Calculated properties

formula & space group & method & atomic volume [Å³ per atom] & observed \\
\hline
NbTe2 & P63/mmc & r2SCAN+D4 & 28.3 & NbTe2 (C2/m): volume = 26.20 Å³/atom (diffraction) \\